{"formula": "Al2PSb", "sg": "P3m1", "case": "+3% biaxial strain in the (0001) plane, other dimensions held", "xc": "PET-OMAD-S (machine-learned potential)", "strain energy E_s [meV per atom]": 19.12, "average in-plane stress (tensile positive) [GPa]": 3.955}
{"formula": "Ba2ScHfO6", "sg": "Fm-3m", "xc": "r2SCAN meta-GGA", "calculated band gap E_g [eV]": 0.00}
{"formula": "4Hb-TaS2", "xc": "LDA (VWN)", "density of states N(E) averaged over approximately E_F ± 0.4 eV [states/eV per atom]": 0.528}
{"formula": "Mn8BC3", "sg": "P422", "xc": "DFT-LDA", "density of states N(E) averaged over approximately E_F ± 0.4 eV [states/eV per atom]": 1.132}
{"formula": "Fr2Se2S", "sg": "Cmc21", "xc": "LDA+SOC", "remark": "doubtful: it includes the strain energy of another functional's geometry", "formation energy from the elements [eV/atom]": -0.76}
{"formula": "YScV2O8", "sg": "I-4", "case": "-1.5% biaxial strain in the (001) plane", "xc": "r2SCAN meta-GGA", "strain energy E_s [meV per atom]": 5.030, "average in-plane stress (tensile positive) [GPa]": -4.948}
{"formula": "LiHgBr3", "sg": "C2/m", "case": "+1% biaxial strain in the (001) plane, other dimensions held", "xc": "r2SCAN+D3(BJ)", "average distance from each atom to its closest neighbor [Å]": 2.601, "shortest Li nearest-neighbour distance [Å]": 2.595, "first-shell Li bond distance (max.) [Å]": 2.768}
{"formula": "AgHg2LuSe2S2", "sg": "Cm", "xc": "r2SCAN meta-GGA", "cell volume per atom [Å³ per atom]": 27.3}
{"formula": "GeBi2Te4", "sg": "R-3m", "case": "-1.5% uniaxial strain along [0001], other dimensions held", "xc": "rVV10", "strain energy E_s [meV per atom]": 1.169, "uniaxial stress σ (positive in tension) [GPa]": -0.762}
{"formula": "ZnCd3O8", "sg": "R-3", "xc": "r2SCAN meta-GGA", "cell volume per atom [Å³ per atom]": 11.7}
{"formula": "CuSiO3", "sg": "Pmma", "case": "-0.5% biaxial strain in the (001) plane", "xc": "SevenNet-0+D3(BJ) (machine-learned potential)", "remark": "not the ground state", "cell volume per atom [Å³ per atom]": 11.3, "measured": "unstrained CuSiO3 (R-3): volume 15.50 Å³/atom (diffraction)"}
{"formula": "Cs2Na2Mg4As3P", "sg": "I4mm", "xc": "r2SCAN meta-GGA", "formation energy from the elements [eV/atom]": -0.77}
{"formula": "TiIn3N4", "sg": "Pm", "xc": "HSE06 hybrid DFT", "remark": "without LO-TO splitting", "highest optical phonon frequency at Γ [cm⁻¹]": 621}
{"formula": "InGa3Te4I4", "sg": "P1", "xc": "HSE06+D3(BJ)", "directionally averaged hole effective mass (harmonic mean) [mₑ]": 0.384, "shear modulus (VRH average) [GPa]": 10.89, "Young's modulus (Voigt–Reuss–Hill average) [GPa]": 27.44, "max. Γ phonon freq. (computed cell) [cm⁻¹]": 258.8, "enthalpy of mixing ΔH_mix from the C2/m end members InTeI and GaTeI [meV per atom]": 5.004, "VRH Poisson's ratio": 0.260}
{"formula": "SnSi4Ge5", "sg": "R3m", "xc": "PET-MAD-S 1.6 (machine-learned potential)", "remark": "without LO-TO splitting", "highest optical phonon frequency at Γ [cm⁻¹]": 406}
{"formula": "SnZrSi2O7", "sg": "C2", "xc": "HSE06 hybrid DFT", "⟨d⟩ from the Si site to its 4 NNs [Å]": 1.633}